formula  symmetry  system  method  remark  result  experimental value
CdGa2Hf  P4/mmm  -  MS-PBEl  -  formation enthalpy -0.31 eV atom⁻¹  -
CdSb2  I4122  -  HSEsol  -  computed minimum direct energy gap 0.620 eV  -
VPdPt  Pmmm  -  r2SCAN meta-GGA  -  cell length a 2.716 angstrom; cell length b 3.791 angstrom; unit cell dimension c 8.299 angstrom; density ρ 13.70 g/cm3; average nearest-neighbor distance 2.680 angstrom  -
Li2SSe3V2  P3m1  -  TASK  -  electron effective mass 0.93 m₀  -
Sb2Ga2S5Se  C2  -  B1WC  -  computed energy gap 1.98 eV  -
Cd3HgSe2Te2  P3m1  -  HSE06 hybrid DFT  -  computed minimum direct energy gap 0.547 eV; directionally averaged hole effective mass (harmonic mean) 0.176 m₀  -
C6N6O3  P21  -  r2SCAN+D3(BJ)  -  cell length a 5.917 angstrom; cell length b 7.536 angstrom; unit cell dimension c 9.072 angstrom; density ρ 1.754 g/cm3; average nearest-neighbor distance 1.257 angstrom; angle between the a and c axes of the conventional cell 107.2 degrees  a = 6.093, b = 7.504, c = 9.297 Å (293 K, on the paper's own axes)
Pt3Si3Ti2Zr  P3m1  (0001) biaxial strain, ε = -1%  DFT (PBEsol)  -  electron effective mass 0.47 m₀  -
CP2Sc4  I4/mmm  -  r2SCAN+SOC  -  N(E) within ~0.2 eV of EF 0.801 states/eV per atom  -
AgC6F5  Cmcm  -  r2SCAN+D3(BJ)  -  directionally averaged hole effective mass (harmonic mean) 0.961 m₀  -
Cs2PSbZn2  P-6m2  P-6m2 atomic arrangement with 50% mixed pairs  PET-OMAD-S (machine-learned potential)  -  energy measured from that of the P-6m2 ordering with an unlike-pair fraction of 0% -28.18 meV atom⁻¹  -
SrVB4  P6/mmm  -  TPSS  -  computed energy gap 0.00 eV  -
zinc metasilicate ilmenite  -  +2.4% axial strain in the [0001] direction  HSE06 hybrid DFT  doubtful  directionally averaged hole effective mass (harmonic mean) 1.908 m₀  -
O3SSi2  Cc  P1 atomic arrangement with 54% mixed pairs  DFT (PBEsol)  -  energy measured from that of the C2 ordering with an unlike-pair fraction of 54% -6.966 meV atom⁻¹  -
Cd3GeTe4  Pm-3m  -  r2SCAN meta-GGA  -  formation enthalpy -0.30 eV atom⁻¹  -
CPb2Sc4  I4/mmm  -  r2SCAN meta-GGA  -  atomic volume 21.6 Å3/atom  -
corundum-type Mg4Ta2O9  P-3c1  -  r2SCAN meta-GGA  -  computed minimum direct energy gap 4.793 eV  -
SSe7Sn3Ta  P3m1  (0001) biaxial strain, ε = -1%  HSE06+D3(BJ)  -  computed energy gap 0.00 eV  -
MgLuCu2  P4/mmm  -  MACE-MPA-0 (machine-learned potential)  -  B0 63 GPa  -
BaHSeBr  P63mc  -  SevenNet-l3i5 (machine-learned potential)  -  formation enthalpy -1.33 eV atom⁻¹  -
S4Se2Sn2Zr  Cm  +2.4% axial strain in the [010] direction  PET-OMat-S+D3(BJ) (machine-learned potential)  -  atomic volume 23.7 Å3/atom  -
gamma-selenium dioxide  -  (001) biaxial strain, ε = -2%  HSEsol  -  computed minimum direct energy gap 5.399 eV  -
Cu2InS4Sc  P2221  -  MACE-MPA-0 (machine-learned potential)  -  B0 64 GPa  -
NaCN (sodium cyanide)  Cc  0.5 GPa  DFT-LDA  -  electron effective mass 0.85 m₀  -
FGeSr  R-3m  +6.75% [1-100]/[11-20] shear strain  r2SCAN meta-GGA  -  directionally averaged hole effective mass (harmonic mean) 0.803 m₀; elastic strain energy 11.15 meV atom⁻¹; stress in shear 2.523 GPa  -
Cd2PbSe2Te  P3m1  -  WC  -  computed minimum direct energy gap 0.929 eV  -
Hg2SSe3Zn2  R3m  -  PET-MAD-S 1.6 (machine-learned potential)  -  B0 55 GPa  -
H5IrSr2  I4mm  -  DFT-LDA  -  elastic stiffness constant C13 29.09 GPa; elastic stiffness constant C33 103.1 GPa; elastic stiffness constant C44 29.27 GPa; νH 0.251; polycrystalline longitudinal sound velocity 3.982 km/s; transverse sound velocity vt of the polycrystalline aggregate 2.296 km/s  -
MgO4Sr  C2  (100) biaxial strain, ε = +1.5%  HSE06 hybrid DFT  -  computed energy gap 4.82 eV  -
AuCdKS2  P2/c  -  HSE06 hybrid DFT  -  computed minimum direct energy gap 3.449 eV  -
AgPt6Sc  P4/mmm  -  DFT (PBEsol)  -  N(E) within ~0.2 eV of EF 0.924 states/eV per atom  -
Mn5Ru  Amm2  -  RPA@r2SCAN  -  formation enthalpy 0.03 eV atom⁻¹  -